DFT results

Compound & Space group & Case & observed & Functional & Result \\
\hline
Zr$_{2}$SnPtSe$_{8}$ & P3m1 & neutral interstitial oxygen, 36-atom cell & - & rVV10 & density of states within about 0.4 eV of the Fermi level 0.165 states/eV per atom \\
TaSn$_{2}$ & P6$_{2}$22 & - & TaSn2 (Fddd): volume 22.04 Å³/atom (diffraction) & PBEsol & volume 20.2 Å³/atom \\
In$_{2}$HfO$_{5}$ & - & (001)-oriented slab, about 11 Å thick (on the ordered crystal's own axes) & - & PBEsol & lattice constant a 3.945 Å; lattice constant b 10.78 Å; mean distance to the nearest neighbour 2.030 Å; height between the outermost atoms 8.522 Å \\
TiSnPt$_{2}$Se$_{8}$ & Cm & freestanding sheet, 2 layers & - & r²SCAN & ionization potential 5.57 eV \\